| Compound | Space group | System | Theory | Remark | Result | expt. |
|---|---|---|---|---|---|---|
| zinc-blende BeS | #216 | (110)-oriented surface, film thickness 10.3 Å | WC | doubtful: it includes the strain energy of another functional's geometry | surface energy γ 0.93 J m-2 | - |
| FeIr3 | #221 | (111)-oriented surface, film thickness 4.3 Å | DFT-PBEsol | doubtful | mean density of states in a window of roughly ±0.2 eV centred on EF 1.970 states/eV per atom | - |
| RuCo2NiSi8 | Cm | - | DFT (r2SCAN) | - | mean density of states in a window of roughly ±0.4 eV centred on EF 0.319 states/eV per atom | - |
| TiSTe | #156 | sheet, number of layers: 2 | PBE+D3(BJ) | doubtful | work function 5.16 eV | - |
| AgCrSe2 | #160 | biaxially strained by +1% in the (0001) plane | HSEsol | - | calculated largest energy gap near the Fermi level 1.068 eV; calculated ε(lowest unoccupied) − ε(highest occupied) 1.068 eV; largest local spin magnetic moment μ_spin 3.055 μ_B | unstrained AgCrSe2 (hexagonal delafossite-type, polar R3m): ordered moment 2.53 μB (for Cr, 1.5 K, neutron powder diffraction); unstrained AgCrSe2 (ordered layered phase, R3m): band gap 0.5 eV (single crystal, optical conductivity from reflectivity) |
| α-CsCl | - | neutral F at an interstitial site (F(i)), 32-atom supercell, Cl-rich conditions | r2SCAN+rVV10 | - | energy of formation -0.58 eV | - |
| SnSiS3 | #161 | - | DFT-PBEsol | - | hole effective mass (harmonic mean over directions) 0.329 m₀ | - |
| pyrite-type PdSe2 | - | (100)-oriented surface, film thickness 12.4 Å | DFT (LDA) | - | mean density of states in a window of roughly ±0.2 eV centred on EF 0.462 states/eV per atom | - |
| PbBrI | #156 | sheet, number of layers: 2 | PW91 | - | calculated minimum direct energy gap 2.589 eV | - |
| GaAl3O6 | R3 | Sn substituting for Al (site 2 of 3), 8.33% Sn | DFT-PBE | - | lattice parameter a 4.940 Å; c 13.41 Å; ⟨dNN⟩ (dopant site, 6-fold coordination) 2.186 Å; relative change in mean atomic volume 4.112 % | - |
| ZrWC2 | P-6m2 | (11-20) surface, 4.6 Å film | r2SCAN+SOC | - | mean density of states in a window of roughly ±0.2 eV centred on EF 0.678 states/eV per atom | - |
| ordered Al0.5Ga0.5P | #115 | - | DFT (r2SCAN) | - | atomic volume 20.4 Å^3/atom | - |
| half-Heusler HfNiSn | - | - | DFT (r2SCAN) | - | lattice parameter a 6.069 Å | a = 6.083 Å (AgAsMg type, powder) |
| ordered Ta0.5Nb0.5C | #51 | neutral Nb antisite on the Ta site (Nb(Ta)), 32-atom cell, μi = μi(pure element) | DFT (r2SCAN) | doubtful: it includes the strain energy of another functional's geometry | energy of formation 0.09 eV | - |
| GaAl6As5Sb2 | #8 | neutral As antisite on the Sb site (As(Sb)) (site 2 of 2), 42-atom simulation cell | DFT (r2SCAN) | - | calculated largest energy gap near the Fermi level 0.598 eV; calculated ε(lowest unoccupied) − ε(highest occupied) 0.598 eV | - |
| HfSn2Se6 | C2/m | - | PBE0@PBE | - | calculated minimum direct energy gap 1.767 eV | - |
| ZnSiN2 | #156 | - | DFT-PBE | doubtful | ε∞ (isotropic average) 6.220 | - |
| CuPt-ordered In0.5Ga0.5Sb | - | (11-20)-oriented surface, film thickness 6.7 Å | DFT-PBEsol | - | ionization energy 4.63 eV | - |
| La3Sn | #221 | Al replacing Sn (Al(Sn)), substitution level 1/8 | DFT-PBE | - | lattice parameter a 5.041 Å; ⟨dNN⟩ (dopant site, 12-fold coordination) 3.550 Å; relative change in mean atomic volume -0.401 % | - |
| SiO2 | Ima2 | neutral O vacancy (site 3 of 3), 48-atom cell, O-rich | SevenNet-l3i5 (machine-learned potential) | - | energy of formation 5.38 eV | - |
| ordered GaP0.5As0.5 | #156 | (11-20)-oriented surface, film thickness 9.8 Å | DFT-PBEsol | - | CBM depth below vacuum 3.93 eV | - |
| MgSiAs2 | - | (11-20) film, thickness: approx. 10 Å, indexing: ordered cell, substitution: Sb for outermost As | DFT-PBE | - | calculated minimum direct energy gap 0.368 eV | - |
| ordered Mg0.5Cd0.5O | #123 | - | DFT (r2SCAN) | - | atomic volume 11.6 Å^3/atom | - |
| AgPS3 | #12 | (010)-oriented surface, film thickness 6.7 Å | LAK | doubtful: it includes the strain energy of another functional's geometry | surface energy γ 0.15 J m-2 | - |